Task: estimate the DFT-PBEsol result for the orthorhombic GeSnO4(010) surface in Cmmm (9.8 Å thick layer).
Answer: valence band maximum below the vacuum level 7.2 eV

Task: estimate the DFT-HSE06 result for the (010) surface of In3PAsSb in Cm (4.4 Å film).
Answer: valence band maximum below the vacuum level 5.5 eV

Q: What does HSE06@PBE give for a 2D sheet of monoclinic Mo2Te3S in Cm (number of layers: 1) (remark: doubtful)?
A: The valence band maximum below the vacuum level is 5.4 eV.

Task: estimate the PBE+D3 result for the α-copper indium diselenide(110) surface (8.2 Å thick layer).
Answer: valence band maximum below the vacuum level 5.0 eV
In the lab, CuInSe2 (I-42d) shows an ionisation energy of 5.65 eV (single crystal, (011) face, photoelectron spectroscopy).

Task: estimate the DFT-PBEsol result for a (11-20) slab of rhombohedral calcium nitride chloride (Ca2NCl) in R-3m (9.0 Å thick layer).
Answer: valence band maximum below the vacuum level 2.9 eV

Task: estimate the DFT-PBE result for a (001) slab of orthorhombic cadmium antimonide (CdSb) in Pbca (4.4 Å thick layer).
Answer: valence band maximum below the vacuum level 4.5 eV

Task: estimate the PBE+D3(BJ) result for a 2D sheet of tetragonal Ti2CO2 in I-4m2 (3L).
Answer: valence band maximum below the vacuum level 6.7 eV

Q: What does HSE06@PBE give for the rhombohedral Li2BiNbO6(11-20) surface in R-3 (5.3 Å thick layer)?
A: The valence band maximum below the vacuum level is 8.0 eV.

Q: What does DFT-r2SCAN give for the wurtzite aluminum nitride(10-10) surface (8.1 Å thick layer)?
A: The valence band maximum below the vacuum level is 5.9 eV.
In experiments on AlN (P63mc), the ionisation energy is 9.5 eV (air-exposed epitaxial film, unchanged after sputter and anneal, synchrotron ARUPS).

Q: What does DFT-PBEsol give for the rhombohedral PbSnSSe(11-20) surface in R3m (12.6 Å thick layer)?
A: The valence band maximum below the vacuum level is 4.7 eV.

Q: What does DFT (LDA) give for a 2D sheet of indium monoselenide (InSe)?
A: The valence band maximum below the vacuum level is 6.2 eV.

Q: What does HSE06@PBE give for a 2D sheet of 4H-tin(IV) sulfide in P6_3mc (number of layers: 1)?
A: The valence band maximum below the vacuum level is 7.3 eV.
As measured, SnS2 (P-3m1) has an ionisation energy of 6.44 eV (single crystal, 300 K, slight surface contamination, possible band bending, XPS).